Computed values

We ran DFT (LDA) on cubic ScNaCs2F6 (space group Fm-3m) and found that its Poisson's ratio (Hill average) is 0.281, its longitudinal speed of sound in a polycrystal is 4.311 km/s, its transverse speed of sound in a polycrystal is 2.378 km/s and its elastic Debye temperature is 314.2 K. We ran DFT (LDA) on 1T-titanium diselenide (remark: doubtful) and found that its mean Fermi velocity is 4.269 10⁵ m/s. We ran revPBE+D3(BJ) on orthorhombic AlBAs2 (space group Amm2) and found that its density of states within about 0.4 eV of the Fermi level is 0.111 states/eV per atom. When a 2D sheet of chromium ditelluride (-1.6% uniaxial strain along the shortest lattice vector) is calculated with DFT-PBEsol, the mean distance to the nearest neighbour is 2.653 Å, the height between the outermost atoms is 3.314 Å, the shortest distance from Te to its first shell of neighbours is 2.653 Å, the longest distance from Te to its first shell of neighbours is 2.665 Å and the transverse strain in the plane is 0.742 %. When rhombohedral Ti2Si3C3Sn2 (space group R3m) is calculated with rVV10, the density of states within about 0.2 eV of the Fermi level is 0.459 states/eV per atom. When SnSi3 (space group Cmcm) is calculated with DFT-r2SCAN, the density is 3.600 g/cm³, the mean distance to the nearest neighbour is 2.402 Å, the lattice constant a is 8.095 Å, the lattice constant b is 11.47 Å, the lattice constant c is 4.031 Å and the mean distance from the Sn site to its 4 nearest neighbours is 2.583 Å. We ran PET-OMAD-S (machine-learned potential) on wurtzite aluminum arsenide (space group P63mc) and found that its volume is 22.9 Å³/atom. Experimentally, AlAs (F-43m) has a volume of 22.67 Å³/atom (diffraction). We ran DFT-HSE06 on rhombohedral bismuth ferrite (space group R3c) and found that its magnetic moment is 0.00 μB/atom. As measured, BiFeO3 (perovskite) has a saturation moment per atom of 0.01 μB (in a saturating field, 5 K, weak ferromagnetism of canted antiferromagnet, epitaxial film, SQUID magnetometry). When FeCo3PdNi3 (space group P-4m2) is calculated with r2SCAN+rVV10, the magnetic moment is 1.34 μB/atom. When NbW2MoS8 (space group Imm2) (-3% uniaxial strain along [001]) is calculated with PBE+D3(BJ), the energy relative to the unstrained cell is 11.32 meV/atom and the uniaxial stress, positive in tension is -6.881 GPa. When orthorhombic Si2CSn (space group Pmm2) (under 12 GPa pressure) is calculated with DFT-PBE, the lattice constant a is 3.126 Å, the lattice constant b is 3.867 Å, the lattice constant c is 5.301 Å, the density is 4.843 g/cm³, the mean distance to the nearest neighbour is 2.051 Å and the shortest distance from C to its first shell of neighbours is 1.867 Å. We ran DFT-PBE on tetragonal AuInP2 (space group P-4m2) (remark: without LO-TO splitting) and found that its highest zone-center phonon is 332 cm-1. When rock-salt SnS (space group Fm-3m) is calculated with PET-OMat-S (machine-learned potential), the longitudinal speed of sound in a polycrystal is 4.134 km/s, the transverse speed of sound in a polycrystal is 2.202 km/s and the elastic Debye temperature is 250.4 K. When SnS (Pnma) is measured, the longitudinal speed of sound is 3715 m/s (ultrasonic pulse echo) and the transverse speed of sound is 1701 m/s (ultrasonic pulse echo). When SnS (orthorhombic, Pnma) is measured, the Debye temperature is 270 K (80 K). When ZrTi3O8 (space group Pm) (+2% uniaxial strain along [100]) is calculated with DFT-HSE06, the calculated band gap is 4.37 eV. We ran PBE+D3(BJ) on tetragonal Ge2CO2 (space group I-4m2) (-2% biaxial strain parallel to (001)) (remark: without LO-TO splitting) and found that its highest zone-center phonon is 806 cm-1. When a 2D sheet of CaH2O2 is calculated with DFT-r2SCAN (remark: without LO-TO splitting), the highest zone-center phonon is 3879 cm-1. When GeSi2C2 (space group R3m) (+0.8% biaxial strain in the (0001) plane) is calculated with DFT-PBEsol, the density of states within about 0.2 eV of the Fermi level is 0.126 states/eV per atom, the energy relative to the unstrained cell is 1.567 meV/atom and the mean in-plane stress, positive in tension is 2.315 GPa. When BiSbSe3 (space group Cm) is calculated with PBE+D3(BJ), the formation energy is -0.28 eV/atom. When trigonal ordered GaSe0.75S0.25 (space group P3m1) (+2% biaxial strain in (0001), no Poisson relaxation) is calculated with SevenNet-0+D3(BJ) (machine-learned potential), the energy relative to the unstrained cell is 5.768 meV/atom and the mean in-plane stress, positive in tension is 1.890 GPa. When trigonal Al5GaAs6 (space group P3m1) is calculated with DFT-PBE, the hole mass (harmonic mean over directions) is 0.206 m_e. When tetragonal Ga2InB2P5 (space group I-4m2) (+1% biaxial strain in (001), no Poisson relaxation) is calculated with DFT-PBEsol, the mean distance to the nearest neighbour is 2.194 Å, the shortest distance from P to its first shell of neighbours is 2.085 Å and the longest distance from P to its first shell of neighbours is 2.324 Å. When delta-AuSn (space group P63/mmc) is calculated with DFT-PBE, the density of states within about 0.2 eV of the Fermi level is 0.332 states/eV per atom and the mean Fermi velocity is 11.52 10⁵ m/s. When rhombohedral perovskite AlBiO3 (uniaxial strain ε = -1.2% along [0001]) is calculated with HSEsol, the calculated band gap is 3.94 eV. We ran SevenNet-0 (machine-learned potential) on YLiTi2O6 (space group Pmn21) and found that its volume is 11.1 Å³/atom.